* Zr2CaBaO6 in Amm2: PBE0@PBE calculated direct gap E_g,dir 6.352 eV
* tetragonal perovskite NbKO3, [110] axis strained by -2.25%, remaining dimensions unchanged: DFT-LDA calculated direct gap E_g,dir 2.408 eV
* ZrSrO3 in Cmcm: DFT (PBE) calculated direct gap E_g,dir 3.658 eV
* ZnHgCdS3 in Imm2: revTPSS calculated direct gap E_g,dir 0.872 eV
* TiPbO3 in Amm2: RPBE calculated direct gap E_g,dir 2.683 eV
* Cu3AgO2 in R-3m: DFT (PBE) calculated direct gap E_g,dir 0.799 eV
* MgZn3O4 in P3m1: PBE0@PBE calculated direct gap E_g,dir 3.678 eV; vs measured: Mg0.25Zn0.75O (alloy, wurtzite, P63mc): band gap = 3.8 eV (film, 300 K, optical absorption)
* WMo2O9 in P-3m1: PBE+U calculated direct gap E_g,dir 0.454 eV
* AlGa2N3 in Cm, [100] axis strained by +3%, remaining dimensions unchanged: DFT (PBE) calculated direct gap E_g,dir 1.996 eV; vs measured: AlGa2N3 (alloy, P63mc): band gap = 4.09 eV (film, photoluminescence peak)
* ZrTi3O8 in P2/m: DFT-LDA calculated direct gap E_g,dir 2.002 eV
* Cd6STe5 in Cm: PW91 calculated direct gap E_g,dir 0.392 eV
* GeSi3O8 in C2: DFT (PBEsol) calculated direct gap E_g,dir 4.779 eV
* AlGa2PAs2 in I-4m2, (001) in-plane biaxial strain of +2%: HSE06@PBE calculated direct gap E_g,dir 1.506 eV
* SnHfPb2O6 in Amm2: DFT (PBEsol) calculated direct gap E_g,dir 2.330 eV
* cubic GeTe in Fm-3m: DFT (PBE) calculated direct gap E_g,dir 0.174 eV
* InAlS3 in R3c, +1.5% shear strain between [11-20] and [0001]: HSE06@PBE calculated direct gap E_g,dir 2.433 eV
* KSnF3 in Pm-3m: DFT-LDA calculated direct gap E_g,dir 1.480 eV
* wurtzite GaAs, -2.4% [1-100] uniaxial strain: PBEsol+D3(BJ) calculated direct gap E_g,dir 0.539 eV; vs measured: unstrained GaAs (F-43m): band gap = 1.4 eV (300 K)
* CdMg2ZnO4 in Amm2: r2SCAN+D3(BJ) calculated direct gap E_g,dir 2.019 eV
* TiZrPb2O6 in Pmm2, (010) biaxial strain, ε_∥ = +1.5%, ε_⊥ = 0: HSE06 hybrid DFT calculated direct gap E_g,dir 3.639 eV
* TiCaO3 in Amm2: GW (G₀W₀@PBE) calculated direct gap E_g,dir 4.532 eV; vs measured: TiCaO3 (orthorhombic perovskite, Pnma): smallest direct gap = 3.5 eV (Gamma-Gamma, approximate)
* Ga3Fe in P4_2/mnm, in the OsGa3 lattice: r2SCAN meta-GGA calculated direct gap E_g,dir 0.877 eV
* Ga5AlP6 in Cm, (100) in-plane biaxial strain of +1%: HSE06@PBE calculated direct gap E_g,dir 2.310 eV
* ZrSi5N8 in I-4, +0.8% [100] uniaxial strain: HSE06@PBE calculated direct gap E_g,dir 4.543 eV